Calculated properties

At the DFT-PBEsol level, HfSiO4 (space group I41md) shows a volume of 10.1 Å³/atom. In the lab, HfSiO4 (I41/amd) shows a volume of 10.73 Å³/atom (diffraction).
According to r2SCAN+D3(BJ), TaNbN (space group P-3m1) has a density of states within about 0.4 eV of the Fermi level of 0.428 states/eV per atom.